{"formula": "NbWS4", "case": "neutral S vacancy (next to 2 Nb and 1 W) in a sheet, 36-atom cell, from the pure elements", "xc": "PBEsol", "E_form [eV]": 2.94}
{"formula": "monoclinic nickel thiophosphate", "sg": "C2/m", "case": "neutral sulfur on the nickel site, 30-site supercell", "xc": "vdW-DF2", "total magnetization of the cell [Bohr magnetons]": 2, "largest single-site spin moment (m_max) [Bohr magnetons]": 1.190}
{"formula": "cubic NiPdSi", "sg": "F-43m", "case": "(110) face, thickness t = 9.8 Å", "xc": "PBEsol", "density of states within about 0.2 eV of the Fermi energy [states/eV per atom]": 0.488}
{"formula": "wurtzite cadmium sulphide", "case": "(11-20) face, thickness t = 8.4 Å", "xc": "HSE06@PBE", "conduction band minimum below the vacuum level [eV]": 4.11, "expt.": "CdS (P63mc): electron affinity = 4.5 eV (n-type)"}
{"formula": "ZrTiGe2", "sg": "Amm2", "xc": "r2SCAN", "density of states within about 0.2 eV of the Fermi energy [states/eV per atom]": 0.377, "mean Fermi speed [10⁵ m/s]": 4.108}
{"formula": "tetragonal Ni2MnGa", "sg": "I4/mmm", "case": "(100) face, thickness t = 3.7 Å", "xc": "r2SCAN", "workfunction [eV]": 4.26}
{"formula": "Sn2GeTe5Se", "case": "2D sheet", "xc": "MACE-MPA-0 (machine-learned potential)", "E_mix (reference: Sn2GeSe6 and Sn2GeTe6 sheets of the same type) [meV atom⁻¹]": 9.723}
{"formula": "orthorhombic ScPb2NbO6", "sg": "Amm2", "case": "substitutional nitrogen impurity at the oxygen site (next to 1 Nb, 1 Pb and 1 Sc), 16.7% N substitution", "xc": "HSE06", "calculated largest energy gap near the Fermi level [eV]": 1.628, "calculated energy of the lowest unoccupied state relative to the highest occupied state [eV]": 0.822, "total magnetization of the cell [Bohr magnetons]": 1, "largest single-site spin moment (m_max) [Bohr magnetons]": 0.557, "expt.": "undoped ScPb2NbO6 (alloy, Pm-3m): band gap = 3.2 eV (optical absorption edge)"}
{"formula": "zinc-blende ZnS", "sg": "F-43m", "case": "(110) surface, 7.7 Å film", "xc": "MACE-MPA-0+D3(BJ) (machine-learned potential)", "γ_surf [J m-2]": 0.70}
{"formula": "tetragonal PbSi4Ge5", "sg": "I-4m2", "case": "substitutional arsenic impurity at the germanium site (site 1 of 3), sublattice concentration 1/25", "xc": "PBE", "unit-cell edge length a [Å]": 4.055, "lattice constant c [Å]": 29.10, "average nearest-neighbor distance at the 4-coordinate dopant site [Å]": 2.490, "volume change per atom [%]": 0.221}
{"formula": "monoclinic TaNbP2", "sg": "Cm", "case": "neutral missing phosphorus atom (site 4 of 6), supercell size: 36 atoms, reference: pure elements", "xc": "PBEsol", "E_form [eV]": 4.51}
{"formula": "monoclinic Ta2Nb2AsP3", "sg": "Cm", "case": "substitutional molybdenum impurity at the tantalum site (site 2 of 4), 25% Mo substitution", "xc": "r2SCAN", "density of states within about 0.4 eV of the Fermi energy [states/eV per atom]": 0.264}
{"formula": "orthorhombic Ta2NbN3", "sg": "Imm2", "case": "(010) face, thickness t = 9.0 Å", "xc": "MACE-MPA-0 (machine-learned potential)", "γ_surf [J m-2]": 2.20}
{"formula": "monoclinic Ga3Al4As7", "sg": "Cm", "case": "neutral aluminum on the gallium site (site 1 of 3), supercell size: 42 atoms, reference: pure elements", "xc": "PBE", "E_form [eV]": -0.28}
{"formula": "Al2PAs", "sg": "R3m", "case": "(11-20) surface, 7.9 Å film", "xc": "HSE03", "calculated min. direct gap [eV]": 2.035}
{"formula": "C11b niobium disilicide", "case": "(001) face, thickness t = 16.4 Å", "xc": "PBEsol", "⟨dNN⟩ [Å]": 2.589, "film thickness (nucleus to nucleus) [Å]": 14.44, "minimum distance between any two atoms [Å]": 2.511}
{"formula": "HfZrV2Te8", "sg": "P2/m", "xc": "PBE+D3(BJ)", "atomic volume [Å³ per atom]": 26.0}
{"formula": "monoclinic AlGa5PAs2Sb3", "sg": "Pm", "xc": "PBE", "crystallographic density Dx [g/cm3]": 4.858, "⟨dNN⟩ [Å]": 2.511, "unit-cell edge length a [Å]": 5.921, "cell parameter along the b axis [Å]": 4.206, "lattice constant c [Å]": 12.65, "β (conventional cell) [deg]": 90.00}
{"formula": "Sc5AlN6", "sg": "C2/m", "xc": "PBEsol", "atomic volume [Å³ per atom]": 10.7}
{"formula": "Ga2AlP3", "sg": "P3m1", "case": "(11-20) surface, 7.8 Å film", "xc": "PBE", "conduction band minimum below the vacuum level [eV]": 4.17}
{"formula": "D019 trititanium aluminide", "case": "neutral hydrogen interstitial, 24-site supercell", "xc": "rSCAN", "calculated energy of the lowest unoccupied state relative to the highest occupied state [eV]": 0.000}
{"formula": "wurtzite indium(III) antimonide", "case": "(11-20) face, thickness t = 4.7 Å", "xc": "PBE", "E_vac − E_VBM [eV]": 4.99, "expt.": "InSb (F-43m): ionisation energy = 4.77 eV"}
{"formula": "Sr2NF", "sg": "R-3m", "xc": "PET-MAD-S 1.6 (machine-learned potential)", "elastic stiffness c44 [GPa]": 37.47, "Voigt-Reuss-Hill Poisson ratio ν_VRH": 0.208, "vL (polycrystal) [km/s]": 4.981, "S-wave velocity of the polycrystalline material [km/s]": 3.022, "elastic-constant Debye temperature TD [K]": 372.3}
{"formula": "rhombohedral BiRu2AsO6", "sg": "R3", "case": "substitutional phosphorus impurity at the arsenic site, sublattice concentration 1/4", "xc": "PBEsol", "calculated largest energy gap near the Fermi level [eV]": 0.667, "calculated energy of the lowest unoccupied state relative to the highest occupied state [eV]": 0.000}
{"formula": "trigonal ScGe2SbTe5", "sg": "P3m1", "case": "neutral germanium on the antimony site, 36-site supercell", "xc": "rev-vdW-DF2", "average outward movement of the atoms coordinating the defect site [Å]": -0.055, "maximum change in position of a host atom [Å]": 0.102}
{"formula": "monoclinic Li6GeMoO8", "sg": "P2", "case": "neutral molybdenum on the lithium site (site 5 of 6), 32-site supercell", "xc": "PBE", "average outward movement of the atoms coordinating the defect site [Å]": -0.058, "maximum change in position of a host atom [Å]": 0.265}
{"formula": "orthorhombic Ti4N4Cl3Br", "sg": "Fmm2", "case": "2D sheet, number of layers: 2", "xc": "PBE0", "remark": "doubtful", "E_vac − E_VBM [eV]": 7.55}
{"formula": "Tl6TaNbSe8", "sg": "P-43m", "xc": "PBE", "effective mass of electrons [mₑ]": 1.23}
{"formula": "monoclinic hafnium titanate", "sg": "P2/c", "case": "(001) face, thickness t = 7.6 Å", "xc": "r2SCAN+D3(BJ)-ATM", "remark": "doubtful: it includes the strain energy of another functional's geometry", "γ_surf [J m-2]": 1.75}
{"formula": "tetragonal K2NaSbS4", "sg": "I-42m", "xc": "SevenNet-l3i5 (machine-learned potential)", "isotropic shear modulus μ (Hill approximation) [GPa]": 3.44, "Hill-averaged Young's modulus [GPa]": 9.62, "max. Γ phonon freq. (computed cell) [1/cm]": 362.0, "Voigt-Reuss-Hill Poisson ratio ν_VRH": 0.397, "vL (polycrystal) [km/s]": 2.795, "S-wave velocity of the polycrystalline material [km/s]": 1.153}
{"formula": "monoclinic AgAuAs2O6", "sg": "C2/c", "xc": "PBE", "atomic volume [Å³ per atom]": 19.3}
{"formula": "tetragonal HfZrNbN3", "sg": "I4mm", "case": "(110) face, thickness t = 4.5 Å", "xc": "r2SCAN", "remark": "doubtful: it includes the strain energy of another functional's geometry", "γ_surf [J m-2]": 1.39}